Computed values

DFT (PBEsol) run on Rb2LiIrCl6 (space group I4/m) finished: lowest optical phonon at the zone centre (negative if imaginary) = 17.85 cm⁻¹, mean electronic relative permittivity = 3.541, long-wavelength refractive index (mean over directions) = 1.882
DFT (PBEsol) run on YScAg (space group I4mm) finished: volume = 23.4 Å³ per atom
r2SCAN meta-GGA run on Cr₂MoRh₉ (space group P3̄m1) finished: lattice constant a = 5.376 Å, lattice constant c = 6.584 Å, density = 11.35 g/cm³, mean distance to the nearest neighbour = 2.674 Å
r2SCAN meta-GGA run on BaSr₃SiGe₃ (space group Pmm2) finished: lowest optical phonon at the zone centre (negative if imaginary) = 44.93 cm⁻¹
DFT (PBEsol) run on Si3GeN4O2 (space group P1) finished: volume = 11.8 Å³ per atom
HSE06 hybrid DFT run on CrCo2Al (space group Fm-3m), +2% biaxial strain in the (001) plane, other dimensions held finished: magnetic moment = 1.35 μB per atom; vs measured: unstrained CrCo2Al (Fm-3m): saturation moment per atom = 0.388 μB (at 4.2 or 5 K)
r2SCAN meta-GGA run on WIn₂BiO₈ (space group Cmmm) finished: computed band gap = 0.00 eV
DFT (PBEsol) run on In₂Sn (space group C2/m) finished: lattice constant a = 10.34 Å, lattice constant b = 4.616 Å, lattice constant c = 6.762 Å, density = 7.433 g/cm³, mean distance to the nearest neighbour = 3.252 Å, β of the conventional cell = 105.4 °
r2SCAN+rVV10 run on Pb3S2Se (space group C2/c), -1.6% biaxial strain in the (001) plane finished: energy relative to the unstrained cell = 3.544 meV/atom, mean in-plane stress, positive in tension = -1.327 GPa
BLYP run on FeMn₃Al₂ (space group P4/mmm) finished: density of states within about 0.4 eV of the Fermi level = 1.046 states/eV per atom, spin polarisation near the Fermi level = 0.18 %, largest spin moment on one atom = 2.532 μB
BEEF-vdW run on barium zinc oxide (space group P3₁21) finished: volume = 17.6 Å³ per atom; vs measured: volume = 17.00 Å³/atom (diffraction)
DFT (PBEsol) run on MnCo₇ (space group P4/mmm) finished: Poisson's ratio (Hill average) = 0.264, longitudinal speed of sound in a polycrystal = 6.198 km/s, transverse speed of sound in a polycrystal = 3.510 km/s, elastic Debye temperature = 532.2 K